DFT results

[r²SCAN+SOC] Rh2Pt7 (No. 162): density of states within about 0.2 eV of the Fermi level = 1.629 states/eV per atom
[HSE06] NbCoSe2 (No. 115): density of states within about 0.2 eV of the Fermi level = 0.327 states/eV per atom, spin polarisation near the Fermi level = 46.66 %, largest spin moment on one atom = 1.858 μB
[r2SCAN] Ca2LaPt2PdGa3 (No. 38): density of states within about 0.2 eV of the Fermi level = 0.484 states/eV per atom
[HSE06] SmMn2Ge2 (I4/mmm): density of states within about 0.2 eV of the Fermi level = 0.377 states/eV per atom, spin polarisation near the Fermi level = 42.61 %, largest spin moment on one atom = 5.768 μB
[BLYP] Fe3Sn (No. 194): density of states within about 0.2 eV of the Fermi level = 0.656 states/eV per atom, spin polarisation near the Fermi level = -11.13 %, largest spin moment on one atom = 2.178 μB; vs experimental value: ordered moment = 2.2 μB (for Fe, saturation magnetisation)
[HISS] body-centered cubic vanadium, +1.5% uniaxial strain along [111]: density of states within about 0.2 eV of the Fermi level = 1.258 states/eV per atom, mean Fermi velocity = 5.318 10⁵ m/s, energy relative to the unstrained cell = -2.703 meV/atom, uniaxial stress, positive in tension = -3.227 GPa
[r2SCAN] Sc4AgNi2Zn (No. 166): density of states within about 0.2 eV of the Fermi level = 0.692 states/eV per atom
[PBEsol] BaNiCu2 (No. 160), -1% biaxial strain in the (0001) plane: density of states within about 0.2 eV of the Fermi level = 0.565 states/eV per atom, mean Fermi velocity = 4.772 10⁵ m/s, energy relative to the unstrained cell = 2.528 meV/atom, mean in-plane stress, positive in tension = -1.973 GPa